Calculated properties

Formula	Symmetry	Method	Remark	Formation energy [eV/atom]	measured
monoclinic In₆N₃S₂O	#12	DFT (r2SCAN)	-	-0.2	-
δ-SnAu	#194	DFT (r2SCAN)	-	-0.1	formation enthalpy = -30.5 kJ/mol (at 273 K, by metal solution calorimetry)
In2GaNSb2	P3m1	PET-OMat-S (machine-learned potential)	-	0.2	-
trigonal Zn₂Pd₄Mg₃	#164	r²SCAN+SOC	-	-0.6	-
tetragonal CdPb₄TeSe₄	#87	hybrid DFT (HSE06)	-	-0.6	-
cubic SnInPd₆	#225	hybrid DFT (HSE06)	doubtful: it includes the strain energy of another functional's geometry	-0.7	-
rhombohedral InSn₂N	#166	r²SCAN+SOC	-	0.3	-
hexagonal CdMg₅O₆	#187	DFT (r2SCAN)	-	-2.6	-
Mo5Ru	P4/mmm	OFR2	-	0.1	-
tetragonal Ga₂Cr₅Zr	#115	DFT (PBEsol)	-	0.0	-
hexagonal YKO₂	#194	r²SCAN+D3(BJ)-ATM	-	-3.1	-
orthorhombic PbAg₂S₃	#36	SevenNet-0 (machine-learned potential)	-	-0.1	-
Zr6C	P-31m	r²SCAN+SOC	-	-0.3	-
orthorhombic AlGaSc₄N₆	#38	PET-OMat-S (machine-learned potential)	-	-1.4	-
tetragonal SnMg₄Ca₄Ge₃	#107	SCAN+rVV10	doubtful: it includes the strain energy of another functional's geometry	-0.6	-
rhombohedral Ga₃AlAs₃Bi	#160	DFT (LDA)	doubtful: it includes the strain energy of another functional's geometry	-0.2	-